Calculated properties

DFT (PBE) run on LuS (space group P63/mmc) finished: N(E) within ~0.2 eV of EF = 0.578 states/eV per atom, average band velocity magnitude at EF = 4.680 10⁵ m/s
HSE06@PBE run on NaAg2PS4 (space group I-42m) finished: theoretical bandgap = 2.84 eV
LAK run on WSO6 (space group P4mm) (remark: doubtful) finished: average electron effective mass = 0.61 mₑ
DFT (PBE) run on Ti7Cr2Ni9 (space group P-3) finished: a = 7.189 Å, c = 5.276 Å
DFT (PBE) run on GeSSe, 2D slab, +2.4% uniaxial strain in its plane, at right angles to a shortest lattice vector, other dimensions held finished: lowest zone-center optical phonon frequency (negative if imaginary) = 124.2 cm-1
DFT (PBE) run on Na3BiSe3 (space group P213) finished: average electron effective mass = 0.89 mₑ
PBEsol+U run on cubic BaTiO3, +1% biaxial strain in the (001) plane finished: average electron effective mass = 0.62 mₑ; vs observed: unstrained BaTiO3 (P4mm): electron mass 6.5 m_e
vdW-DF-cx run on rutile GeO2 (space group P42/mnm), at 3 GPa (remark: doubtful: the differences between the cells may be largely numerical noise or rounding) finished: lowest zone-center optical phonon frequency (negative if imaginary) = 60.47 cm-1
DFT (PBEsol) run on BaSrTi2O6 (space group I4mm), -2.4% biaxial strain in the (001) plane finished: cell volume per atom = 12.1 Å^3/atom
PBEsol+D3 run on Si2N2O (space group Cmc21), +1% uniaxial strain along [001] finished: cell volume per atom = 12.0 Å^3/atom; vs observed: unstrained Si2N2O (Cmc21): volume 11.81 Å³/atom (diffraction)
DFT (PBE) run on VFeCoZn (space group P-43m) finished: theoretical gap between occupied and unoccupied bands at the sampled k-points (may overestimate the band gap, reported as 0 below 0.1 eV) = 0.00 eV
vdW-DF-C09 run on hexagonal MoP finished: cell volume per atom = 14.3 Å^3/atom; vs observed: volume 14.35 Å³/atom (diffraction)
DFT (PBEsol) run on Zn4S2SeTe (space group Pmm2), -2% biaxial strain in the (010) plane finished: strain energy Es = 7.253 meV per atom, average in-plane stress (tensile positive) = -2.534 GPa
DFT (PBEsol) run on CsRbSbTlCl6 (space group F-43m) finished: average electron effective mass = 0.22 mₑ
optB88-vdW run on TaMoS4 (space group P-6m2), +1% biaxial strain in the (0001) plane finished: cell volume per atom = 19.4 Å^3/atom
MACE-MPA-0 (machine-learned potential) run on T2-V5B2Si, -1% uniaxial strain along [001] finished: cell volume per atom = 11.3 Å^3/atom; vs observed: unstrained V5B2Si (I4/mcm): volume 11.38 Å³/atom (diffraction)
RPBE run on Cd3Ge (space group Fm-3m) (remark: doubtful) finished: N(E) within ~0.2 eV of EF = 0.359 states/eV per atom, average band velocity magnitude at EF = 8.095 10⁵ m/s
DFT (PBEsol) run on baddeleyite TiO2 finished: min. Ti–1NN distance = 1.871 Å, largest Ti–ligand distance in the first coordination shell = 2.179 Å
SevenNet-0 (machine-learned potential) run on NbCr2Ta3C6 (space group P3) finished: E_form = 0.03 eV atom⁻¹
r2SCAN meta-GGA run on rock-salt SnTe (space group Fm-3m), at 1 GPa finished: a = 6.312 Å, density = 6.505 g/cm³, nearest-neighbor distance averaged over all atoms = 3.156 Å, min. Sn–1NN distance = 3.156 Å, largest Sn–ligand distance in the first coordination shell = 3.156 Å, volume change = -2.125 %; vs observed: SnTe (Fm-3m) at ambient pressure: a = 6.33 Å, density 6.15 g/cm³ (solid at the melting point)
PBE+U run on Na2CaCo2F8 (space group R-3m) finished: net spin moment = 0.46 μ_B/atom
DFT (PBEsol) run on W2MoSi6 (space group C222), -1.6% biaxial strain in the (100) plane finished: strain energy Es = 12.01 meV per atom, average in-plane stress (tensile positive) = -9.220 GPa
DFT (PBE) run on PdPt3Ge4 (space group Pm), +2.25% biaxial strain in the (010) plane finished: largest Ge–ligand distance in the first coordination shell = 2.732 Å, εzz (z normal to the (010) plane) = -2.829 %
DFT (PBEsol) run on NiAs-type MoN (space group P63/mmc), +2.25% biaxial strain in the (0001) plane finished: a = 2.896 Å, c = 5.569 Å, density = 9.025 g/cm³, nearest-neighbor distance averaged over all atoms = 2.176 Å, min. N–1NN distance = 2.176 Å, largest N–ligand distance in the first coordination shell = 2.176 Å; vs observed: unstrained MoN (phase not stated): density 9180 kg/m³
DFT-LDA run on HfSSe (space group P3m1) finished: cell volume per atom = 21.9 Å^3/atom
HSE06 hybrid DFT run on GaTe, 2D slab, +0.8% biaxial strain in its plane finished: electron affinity (EA) = 3.65 eV
MACE-MPA-0 (machine-learned potential) run on In4Al2N3As3 (space group Pmm2), -1% biaxial strain in the (001) plane (remark: doubtful: it relaxed to a cell whose proportions differ from the given one's by over 8%) finished: cell volume per atom = 19.4 Å^3/atom
r2SCAN meta-GGA run on LiAuTa2O6 (space group R3), on the lattice of LiAgTa2O6 finished: theoretical smallest direct gap = 2.105 eV
PET-MAD-S 1.6 (machine-learned potential) run on Si2GeSn (space group Pmm2), +3% shear strain between [100] and [001] finished: lowest zone-center optical phonon frequency (negative if imaginary) = 89.85 cm-1
HSE06 hybrid DFT run on ordered Hf0.5Ti0.5S2 (space group P-3m1) finished: theoretical bandgap = 1.08 eV
r2SCAN meta-GGA run on SrCaSi (space group Pnma), +2% biaxial strain in the (001) plane, other dimensions held finished: hole effective mass mh* harmonically averaged over directions = 0.501 mₑ, strain energy Es = 5.967 meV per atom, average in-plane stress (tensile positive) = 1.585 GPa
vdW-DF-cx run on RuCoGeSi (space group Pmn21) finished: N(E) within ~0.2 eV of EF = 0.609 states/eV per atom, spin polarization around the Fermi energy = -10.28 %, maximum site-projected spin moment = 0.406 μ_B